Calculated properties

crystal; space group; system; functional; E_vac − E_VBM [eV]; expt.
TlScS2; P63/mmc; (11-20) face, 9.3 Å thick film; r2SCAN; 4.52; -
TaNbO5; Cm; (010) surface, 7.7 Å film; AM05; 6.20; -
cubic scandium(III) nitride; -; (001) face, 6.8 Å thick film; r2SCAN; 3.65; -
gallium monoarsenide; -; (110) face, 4.1 Å thick film; MS2; 5.42; ionisation energy = 5.56 eV ((110) face)
MoSSe; Pnma; sheet, 2 layers thick; rVV10; 5.38; -
germanium(II) sulfide; -; sheet; HSE03; 5.36; -
cinnabar HgTe; P3121; (10-10) surface, 6.5 Å film; PBEsol; 4.84; HgTe (F-43m): ionisation energy = 5.5 eV (photoelectric threshold)
germanium; -; (110) face, 6.0-Å-thick slab passivated with hydrogen; RPBE; 4.62; -
GaAlP2; R3m; (11-20) surface, 7.7 Å film; PBE; 5.51; -
hexagonal diamond elemental silicon; P63/mmc; (0001) face, 15.9-Å-thick slab passivated with hydrogen; WC; 4.48; -
ordered Ga0.2Al0.8P0.8As0.2; R3m; (11-20) face, 5.8 Å thick film; LDA; 5.68; -
A-type lanthanum sesquioxide; -; (0001) face, 18.6 Å thick film; RPBE+D3; 5.38; -
β-trisilicon tetranitride; -; (0001) face, 5.8 Å thick film; HSE06@PBE; 7.02; -
GaIn5Te3Se3; -; sheet; rSCAN; 5.88; -
HfZrO4; Cmmm; (010) surface, 10.4 Å film; PBE; 6.89; -
galena (lead monosulfide); Fm-3m; (001) face, 9.0 Å thick film; HSEsol; 4.89; PbS (Fm-3m): ionisation energy = 5 eV (photoemission threshold)